Simulation summary

Compound, Symmetry, System, experiment, Method, Remark, Result
lutetium niobium oxide LuNbO4, I41/amd, "(110)-oriented surface, 5.0 Å thin film", -, PBEsol, -, surface energy 0.8 J/m²
CsCl-type IrAl, -, -, "formation enthalpy -185.5 kJ/mol (powder, direct synthesis calorimetry)", r2SCAN, doubtful: it includes the strain energy of another functional's geometry, formation energy -1.1 eV per atom
intermetallic WAl5, P6322, "neutral V_W, 48-atom simulation cell", -, PBEsol, -, density of states within about 0.4 eV of the Fermi level 0.235 states/eV per atom
PbSnSTe, R3m, "(11-20) surface, 8.8 Å film", -, PBE, -, electron affinity 3.6 eV
Al2NP, R-3m, "Se_P, 1 out of 7", -, r2SCAN, -, substitution energy 0.3 eV
hafnium sulfide Hf2S, P63/mmc, -, -, PBEsol, -, computed band gap 0.0 eV
Mo3Se2S4, P1, "free-standing 2D crystal, number of layers: 1", -, LDA, -, electron affinity 4.2 eV
CuAu-ordered Ga2SbAs, P-4m2, -, -, PBE, -, volume 27 Å³ per atom
Ge4SnSiN8, Pm, -, -, vdW-DF-cx, -, electron effective mass 0.26 electron masses
lithium nickel chloride Li6NiCl8, Fm-3m, "Zn_Li, 16.7% Zn doping", -, PBE, -, mean distance from the doped site to its 6 nearest neighbours 2.678 Å; change in volume per atom 17.59 %
LiSrSbS3, P21/c, "Co substituting for Li, 1 in 4", -, AM05, -, net spin moment of the cell 2.005 μB; largest spin moment on one atom 1.755 μB
Sb2SSeTe(010), P21/m, 8.1 Å thin film, -, PBEsol, -, electron affinity 3.8 eV
Al3PSb2(100), Imm2, 6.3 Å thin film, -, LAK, -, ionization energy 5.3 eV
intermetallic AuCuIn2, P-3m1, -, -, PET-OMat-S (machine-learned potential), -, formation energy -0.1 eV per atom
β-GaS, -, -, "smallest direct gap 2.79 eV (powder, diffuse reflectance)", PBE0@PBE, -, computed smallest direct gap 3.267 eV
Al6SbP2As3, P31m, -, -, PBEsol, -, density 3.438 g/cm³; mean distance to the nearest neighbour 2.428 Å; lattice constant a 6.948 Å; lattice constant c 6.590 Å; mean distance from P to its 4 nearest neighbours 2.377 Å; mean distance from Sb to its 4 nearest neighbours 2.646 Å
ZnSiO3, Imm2, "P_O (site 3 of 4), 1 out of 30", -, r2SCAN, -, lattice constant a 2.737 Å; lattice constant b 11.16 Å; lattice constant c 5.919 Å; mean distance from the doped site to its 4 nearest neighbours 2.214 Å; change in volume per atom 3.814 %
lanthanum yttrium antimonide LaYSb2, R-3m, "(11-20)-oriented surface, 9.0 Å thin film", -, MACE-MPA-0 (machine-learned potential), -, surface energy 0.9 J/m²
Ge7C, P-43m, "neutral C_i, 32-atom host supercell, C-rich regime", -, PBE+D3(BJ), doubtful: it includes the strain energy of another functional's geometry, formation energy 2.1 eV
molybdenum selenide MoSe2, -, free-standing 2D crystal, -, WC, -, electron affinity 3.9 eV
zinc-blende ZnS(110), -, 11.4 Å thin film, "bulk ZnS (zincblende, F-43m): band gap 3.54 eV (300 K, direct)", HSE06, -, computed band gap 3.6 eV
Ge3Si3N8, P-6, "neutral V_Ge, 28-atom supercell, elemental reference states", -, r2SCAN, -, formation energy 9.1 eV
Al3PAsSb, P3m1, "Se_P, 1 out of 4", -, LDA, doubtful, net spin moment of the cell 0.239 μB; largest spin moment on one atom 0.006 μB
Zr2CN, R-3m, "O substituting for N, 1 in 7", -, PBEsol, -, density of states within about 0.4 eV of the Fermi level 0.254 states/eV per atom
AuBe5-type HfNi5, -, -, -, PBEsol, doubtful, density of states within about 0.4 eV of the Fermi level 1.073 states/eV per atom
BN, -, free-standing 2D crystal, -, rSCAN, -, electron affinity 0.9 eV
magnesium mercury nitride MgHg2N2, P-3m1, "neutral V_N, 35-atom supercell, elemental reference states", -, PBE, -, formation energy -3.2 eV
Ge3Si, P3m1, -, -, PBEsol, -, computed gap between filled and empty levels 0.134 eV
Y2AlGaO6, R3, -, -, r2SCAN, -, electron effective mass 2.64 electron masses
Ag3Pt, Pm-3m, -, -, PBEsol, -, density of states within about 0.4 eV of the Fermi level 0.306 states/eV per atom; shear modulus (Hill average) 43.35 GPa; Young's modulus (Hill average) 118.8 GPa; energy of mixing from Pt and Ag in the Fm-3m structure 15.89 meV/atom; Poisson's ratio (Hill average) 0.370; longitudinal speed of sound in a polycrystal 3.970 km/s
PbF2, Fm-3m, "(111) surface, 3.5 Å film", -, PBE, -, surface energy 0.3 J/m²
scandium aluminum oxide ScAlO3, R3c, "(11-20)-oriented surface, 7.6 Å thin film", -, PBE, -, computed smallest direct gap 3.724 eV